Computed values

orthorhombic Fe1 O4 Sb1 in Cmmm, temperature: 300
functional: r²SCAN+U
remark: without scattering by spins
phonon thermal conductivity κph in the direction where it is highest, from the Boltzmann equation with r2SCAN+U at 300 K: 41.77 W/mK
κl,avg (300 K, isotopically pure, BTE, r²SCAN+U): 29.42 W/mK
κL along a at 300 K (BTE, r2SCAN+U): 18.26 W/mK
b-axis κL at 300 K from the phonon BTE with r2SCAN+U: 27.59 W/mK
lattice thermal conductivity along the c axis at 300 K (BTE, r2SCAN+U): 41.77 W/mK

rhombohedral B2 Mg1 O6 Ti1 in R-3, temperature: 300
functional: r²SCAN+U
phonon thermal conductivity κph in the direction where it is highest, from the Boltzmann equation with r2SCAN+U at 300 K: 15.36 W/mK
κl,avg (300 K, isotopically pure, BTE, r²SCAN+U): 14.01 W/mK
four-phonon contribution to the total scattering rate of heat-carrying phonons at 300 K (BTE, r2SCAN+U): 4.6 %
thermal-conductivity-weighted median phonon mean free path Λ50 at 300 K (Boltzmann transport, r2SCAN with Hubbard U): 25.5 nm
κL along a at 300 K (BTE, r2SCAN+U): 15.36 W/mK
b-axis κL at 300 K from the phonon BTE with r2SCAN+U: 15.36 W/mK

tetragonal Mg1 Ni1 O2 in I41/amd, temperature: 300
functional: r²SCAN+U
remark: without scattering by spins
phonon thermal conductivity κph in the direction where it is highest, from the Boltzmann equation with r2SCAN+U at 300 K: 38.76 W/mK
κl,avg (300 K, isotopically pure, BTE, r²SCAN+U): 38.74 W/mK
κL along a at 300 K (BTE, r2SCAN+U): 38.76 W/mK
b-axis κL at 300 K from the phonon BTE with r2SCAN+U: 38.76 W/mK
lattice thermal conductivity along the c axis at 300 K (BTE, r2SCAN+U): 35.40 W/mK

tetragonal Ni2 O4 Zn1 in I41/a, temperature: 300
functional: r²SCAN+U
remark: without scattering by spins
phonon thermal conductivity κph in the direction where it is highest, from the Boltzmann equation with r2SCAN+U at 300 K: 23.30 W/mK
κl,avg (300 K, isotopically pure, BTE, r²SCAN+U): 22.20 W/mK
κL along a at 300 K (BTE, r2SCAN+U): 20.77 W/mK
b-axis κL at 300 K from the phonon BTE with r2SCAN+U: 20.77 W/mK
lattice thermal conductivity along the c axis at 300 K (BTE, r2SCAN+U): 23.30 W/mK

FeSnO3F in Amm2, temperature: 300, grain: 20
functional: r²SCAN+U
remark: without scattering by spins
phonon thermal conductivity κph in the direction where it is highest, from the Boltzmann equation with r2SCAN+U at 300 K: 15.31 W/mK
κl,avg (300 K, isotopically pure, BTE, r²SCAN+U): 11.75 W/mK
κL along a at 300 K (BTE, r2SCAN+U): 15.31 W/mK
b-axis κL at 300 K from the phonon BTE with r2SCAN+U: 11.87 W/mK
lattice thermal conductivity along the c axis at 300 K (BTE, r2SCAN+U): 7.65 W/mK

monoclinic Bi1 O12 Sm1 V2 W2 in P21, temperature: 300
functional: r²SCAN+U
remark: without scattering by spins
phonon thermal conductivity κph in the direction where it is highest, from the Boltzmann equation with r2SCAN+U at 300 K: 3.37 W/mK
κl,avg (300 K, isotopically pure, BTE, r²SCAN+U): 2.59 W/mK
κL along a at 300 K (BTE, r2SCAN+U): 2.39 W/mK
b-axis κL at 300 K from the phonon BTE with r2SCAN+U: 3.37 W/mK
lattice thermal conductivity along the c axis at 300 K (BTE, r2SCAN+U): 1.99 W/mK

V3(BO3)2 in Pnnm, temperature: 300
functional: r²SCAN+U
remark: without scattering by spins
phonon thermal conductivity κph in the direction where it is highest, from the Boltzmann equation with r2SCAN+U at 300 K: 18.17 W/mK
κl,avg (300 K, isotopically pure, BTE, r²SCAN+U): 17.42 W/mK
κL along a at 300 K (BTE, r2SCAN+U): 18.17 W/mK
b-axis κL at 300 K from the phonon BTE with r2SCAN+U: 17.68 W/mK
lattice thermal conductivity along the c axis at 300 K (BTE, r2SCAN+U): 16.01 W/mK

orthorhombic Cu1 Na1 O2 in Pnnm, temperature: 300
functional: r²SCAN+U
phonon thermal conductivity κph in the direction where it is highest, from the Boltzmann equation with r2SCAN+U at 300 K: 35.79 W/mK
κl,avg (300 K, isotopically pure, BTE, r²SCAN+U): 15.55 W/mK
four-phonon contribution to the total scattering rate of heat-carrying phonons at 300 K (BTE, r2SCAN+U): 12.8 %
thermal-conductivity-weighted median phonon mean free path Λ50 at 300 K (Boltzmann transport, r2SCAN with Hubbard U): 18.4 nm
κL along a at 300 K (BTE, r2SCAN+U): 4.83 W/mK
b-axis κL at 300 K from the phonon BTE with r2SCAN+U: 5.67 W/mK

orthorhombic O4 Pt1 Ti1 in Cmmm, temperature: 300
functional: r²SCAN+U
phonon thermal conductivity κph in the direction where it is highest, from the Boltzmann equation with r2SCAN+U at 300 K: 49.96 W/mK
κl,avg (300 K, isotopically pure, BTE, r²SCAN+U): 30.10 W/mK
four-phonon contribution to the total scattering rate of heat-carrying phonons at 300 K (BTE, r2SCAN+U): 6.6 %
thermal-conductivity-weighted median phonon mean free path Λ50 at 300 K (Boltzmann transport, r2SCAN with Hubbard U): 54.6 nm
κL along a at 300 K (BTE, r2SCAN+U): 20.54 W/mK
b-axis κL at 300 K from the phonon BTE with r2SCAN+U: 19.07 W/mK

rhombohedral Ni1 O3 Pt1 in R-3, temperature: 300
functional: r²SCAN+U
remark: without scattering by spins
phonon thermal conductivity κph in the direction where it is highest, from the Boltzmann equation with r2SCAN+U at 300 K: 30.06 W/mK
κl,avg (300 K, isotopically pure, BTE, r²SCAN+U): 26.68 W/mK
κL along a at 300 K (BTE, r2SCAN+U): 30.06 W/mK
b-axis κL at 300 K from the phonon BTE with r2SCAN+U: 30.06 W/mK
lattice thermal conductivity along the c axis at 300 K (BTE, r2SCAN+U): 18.86 W/mK

orthorhombic O2 V1 in Pbca, temperature: 300
functional: r²SCAN+U
remark: without scattering by spins
phonon thermal conductivity κph in the direction where it is highest, from the Boltzmann equation with r2SCAN+U at 300 K: 13.74 W/mK
κl,avg (300 K, isotopically pure, BTE, r²SCAN+U): 12.61 W/mK
κL along a at 300 K (BTE, r2SCAN+U): 11.34 W/mK
b-axis κL at 300 K from the phonon BTE with r2SCAN+U: 13.74 W/mK
lattice thermal conductivity along the c axis at 300 K (BTE, r2SCAN+U): 12.60 W/mK
experimental value: O2 V1 (P21/c): thermal conductivity 3.5 W/(m K) (polycrystal, 99% dense, 295 K, laser flash)

rhombohedral Al1 B2 Fe1 O6 in R-3, temperature: 300, grain: 20
functional: r²SCAN+U
remark: without scattering by spins
phonon thermal conductivity κph in the direction where it is highest, from the Boltzmann equation with r2SCAN+U at 300 K: 22.10 W/mK
κl,avg (300 K, isotopically pure, BTE, r²SCAN+U): 21.34 W/mK
κL along a at 300 K (BTE, r2SCAN+U): 22.10 W/mK
b-axis κL at 300 K from the phonon BTE with r2SCAN+U: 22.10 W/mK
lattice thermal conductivity along the c axis at 300 K (BTE, r2SCAN+U): 18.98 W/mK